DFT results

Calculations on NiSi2 (space group Fm-3m) with RPBE yield an elastic tensor component C<sub>44</sub> of 66.37 GPa, a Poisson's ratio from the Hill-averaged bulk and shear moduli of 0.350, a longitudinal wave velocity of the polycrystalline aggregate of 6.552 km s⁻¹, a transverse sound velocity v<sub>t</sub> of the polycrystalline aggregate of 3.144 km s⁻¹ and a θ<sub>D</sub>^el of 439.3 K.
Calculations on Li<sub>3</sub>Ag<sub>3</sub>F<sub>5</sub>Br (space group P3m1, #156) with PBEsol yield an E<sub>f</sub> of -1.7 eV/atom.
With PET-OMat-S (machine-learned potential), we obtain for antiferrodistortive strontium titanate (-1.5% biaxial strain parallel to (001)) a mean atomic volume of 12 A^3/atom. Experiment gives unstrained SrTiO3 (I4/mcm) a volume of 11.84 Å³/atom (diffraction).
With r2SCAN, we obtain for Pb<sub>3</sub>Pt<sub>2</sub>S<sub>4</sub>Se (space group Cm, #8) (remark: doubtful: it includes the strain energy of another functional's geometry) an E<sub>f</sub> of -0.3 eV/atom.
Calculations on Ba<sub>2</sub>ZrPbO<sub>6</sub> (space group P4/mmm, #123) with PBEsol yield a conduction-band effective mass of 0.21 mₑ.
Calculations on Ba<sub>4</sub>Cr<sub>6</sub>MoO<sub>16</sub> (space group Fmm2, #42) with r2SCAN yield a magnetic moment per atom of 0.0 μ_B/atom.
Calculations on Cu<sub>3</sub>Bi (space group Fm-3m, #225) with r2SCAN yield a D<sub>calc</sub> of 10.41 g/cc, an average nearest-neighbor distance of 2.746 Å, an a of 6.342 Å and an average distance from the Cu site to its 8 nearest neighbors of 2.746 Å.
With PBE, we obtain for Pb2SnSSe2 (space group Immm) (+1.5% uniaxial strain along [100]) a mean atomic volume of 29 A^3/atom.
With optB88-vdW, we obtain for ZrMoP<sub>2</sub> (space group Imm2, #44) (+0.5% [001] uniaxial strain) a mean atomic volume of 17 A^3/atom.
With MACE-MPA-0 (machine-learned potential), we obtain for L10 TiGa (+2.4% uniaxial deformation along [001], cell otherwise fixed) a wavenumber of the lowest-lying optical phonon at the Brillouin zone centre (negative if imaginary) of 147.4 1/cm.
Calculations on VWO<sub>5</sub> (space group I4mm, #107) with PBE yield a D<sub>calc</sub> of 4.419 g/cc, an average nearest-neighbor distance of 1.835 Å, an a of 5.129 Å, a c of 8.994 Å and an average distance from the V site to its 5 nearest neighbors of 1.843 Å.
Calculations on MnFe<sub>2</sub>Ni<sub>3</sub> (space group Pmma, #51) (-0.75% [001] uniaxial strain) with MEAM (force field) yield a strain energy of 0.385 meV/atom and a σ (uniaxial, tension positive) of -1.419 GPa.
Calculations on zinc blende cadmium selenide (space group F-43m, #216) with HSE03 yield a calculated direct band gap of 1.264 eV. Measurements on it find a band gap of 1.71 eV (zinc blende).
With r2SCAN, we obtain for BaF2 (space group Fm-3m) (on the lattice of SrF2) a calculated direct band gap of 8.060 eV. As measured, unstrained BaF2 (fluorite, Fm-3m) has a smallest direct gap of 11.0 eV (single crystal, Γ15-Γ1 interband transition, above exciton peak, reflection spectra).
With LDA, we obtain for W<sub>2</sub>SeTe<sub>3</sub> (space group P-6m2, #187) a mean atomic volume of 23 A^3/atom.
With PBE, we obtain for VCr<sub>3</sub>N<sub>4</sub> (space group Pmmm, #47) (remark: not the ground state; doubtful) a mean atomic volume of 9 A^3/atom.